Calculated properties

Formula; Symmetry; System; Method; Volume [Å³/atom]; experiment
rocksalt cadmium sulphide; Fm3̄m, No. 225; biaxially strained by +2% in the (111) plane; r²SCAN; 20.8; unstrained CdS (F-43m): volume 24.81 Å³/atom (diffraction)